formula; symmetry; case; observed; functional; result
SbAs; R3m; -; SbAs (R-3m): volume 25.35 Å³/atom (diffraction); r²SCAN; cell volume per atom 26.5 A^3/atom
Na3PS4; I-43m; (001) surface, 10.4 Å film; -; GGA-PBEsol; "average nearest-neighbor distance 2.342 Å; film thickness (nucleus to nucleus) 9.397 Å; shortest interatomic distance d_min 2.046 Å"
Na3I2Br(11-20) slab; P-6m2; d_slab = 4.3 Å; -; r2SCAN+D4; electron affinity χ 2.06 eV
SnS2(001) slab; Fd-3m; d_slab = 10.4 Å; -; PET-OMat-S (machine-learned potential); surface energy γ 0.30 J m-2
ordered Hf0.5Zr0.5O2; Pc; Y_Zr, substitution level 1/4; -; MACE-MPA-0 (machine-learned potential); energy of substitution 1.43 eV
omega-phase Zr(0001) slab; -; d_slab = 14.5 Å; Zr (phase not stated): work function 4.1 eV (polycrystal, Richardson value with fitted prefactor, thermionic emission); rVV10; work function Φ 3.78 eV
rock-salt SnAs(110) slab; Fm-3m; d_slab = 12.1 Å; -; MACE-MPA-0 (machine-learned potential); surface energy γ 0.39 J m-2
anti-CdCl2-type Cs2O(11-20) slab; -; d_slab = 6.2 Å; -; BLYP; surface energy γ 0.23 J m-2